Computed values

Calculations on Y3AlTe6 in R-3 (on the lattice of Sc3AlTe6) with SG4 yield a calculated band gap of 0.00 eV.
Calculations on Cr2B3 in Cmcm (uniaxial strain ε = +0.5% along [010]) with DFT-PBEsol yield a volume of 7.7 Å³/atom. As measured, unstrained Cr2B3 (Cmcm) has a volume of 8.10 Å³/atom (diffraction).
With PBEsol+SOC, we obtain for CrNi6Si in P4/mmm a net magnetic moment of 0.23 μB/atom.
With r2SCAN+D3(BJ), we obtain for BiSCl (bismuth sulfochloride) in Pnma (in the unit cell of BiSBr) a mean electron effective mass of 0.75 m_e.